## beryllium gallium aluminum oxide BeGaAlO4 in No. 62
DFT-r2SCAN results
electronic permittivity by r2SCAN: 3.31

## BeZn2Si3As6 in No. 122
DFT-r2SCAN results
electronic permittivity by r2SCAN: 10.52

## yttrium mercury indium sulfide YHgInS4 in No. 74
DFT-r2SCAN results
electronic permittivity by r2SCAN: 7.35

## Zn9O8F2 in No. 115
DFT-r2SCAN results
electronic permittivity by r2SCAN: 4.08

## InGa3N4 in I-42m
DFT-r2SCAN results
electronic permittivity by r2SCAN: 6.07

## KLa5C2Cl10 in No. 14
DFT-r2SCAN results
electronic permittivity by r2SCAN: 4.10

## CuGaSiTe2Se2 in No. 5
DFT-r2SCAN results
electronic permittivity by r2SCAN: 8.91

## Ra2ZnTeO6 in No. 186
DFT-r2SCAN results
electronic permittivity by r2SCAN: 4.01

## KSb(PO4)2 in No. 148
DFT-r2SCAN results
electronic permittivity by r2SCAN: 2.63

## scandium aluminum selenide ScAlSe3 in No. 62
DFT-r2SCAN results
electronic permittivity by r2SCAN: 5.79

## Tl2SiO5 in No. 15
DFT-r2SCAN results
electronic permittivity by r2SCAN: 4.78

## Sr2P7Br in No. 198
DFT-r2SCAN results
electronic permittivity by r2SCAN: 6.13

## Si39C41 in P-42m
DFT-r2SCAN results
electronic permittivity by r2SCAN: 6.57

## BaCu2GeSe2S2 in No. 152
DFT-r2SCAN results
electronic permittivity by r2SCAN: 7.88

## calcium vanadium oxide Ca5V4O15 in No. 150
DFT-r2SCAN results
electronic permittivity by r2SCAN: 6.04

## Rb2MgZn2Si2H10 in No. 12
DFT-r2SCAN results
electronic permittivity by r2SCAN: 3.65

## CdTe in Pa-3
DFT-r2SCAN results
electronic permittivity by r2SCAN: 9.70
experimental value: CdTe (zincblende, F-43m): electronic permittivity 6.9

## ordered K0.5Na0.5F in No. 194
DFT-r2SCAN results
electronic permittivity by r2SCAN: 1.93

## enargite-type copper thiophosphate
DFT-r2SCAN results
electronic permittivity by r2SCAN: 8.70

## o-zirconium(IV) nitride
DFT-r2SCAN results
electronic permittivity by r2SCAN: 11.79

## ordered K1.2Li0.8BaMgH6 in No. 1
DFT-r2SCAN results
electronic permittivity by r2SCAN: 3.65

## AgBiOTe in P4/nmm
DFT-r2SCAN results
electronic permittivity by r2SCAN: 14.23

## lead cadmium sulfide PbCdS2 in No. 227
DFT-r2SCAN results
electronic permittivity by r2SCAN: 10.46

## scandium gallium oxide ScGaO3 in No. 185
DFT-r2SCAN results
electronic permittivity by r2SCAN: 4.17

## magnesium orthosilicate in No. 227
DFT-r2SCAN results
electronic permittivity by r2SCAN: 2.90

## Er2O2(CN2) in No. 164
DFT-r2SCAN results
electronic permittivity by r2SCAN: 3.80

## spinel zinc gallate in No. 227
DFT-r2SCAN results
electronic permittivity by r2SCAN: 3.84
experimental value: electronic permittivity 3.78 (single crystal, infrared ellipsometry)

## BiAl3Te6 in P-31m
DFT-r2SCAN results
electronic permittivity by r2SCAN: 9.64

## kesterite copper zinc silicon sulfide
DFT-r2SCAN results
electronic permittivity by r2SCAN: 6.82

## Ag15Hg(AsO4)(SO4)3Te4 in R3
DFT-r2SCAN results
electronic permittivity by r2SCAN: 7.51

## chalcopyrite AgInS2 in I-42d
DFT-r2SCAN results
electronic permittivity by r2SCAN: 6.64

## silver magnesium indium sulfide AgMg2InS4 in No. 8
DFT-r2SCAN results
electronic permittivity by r2SCAN: 4.96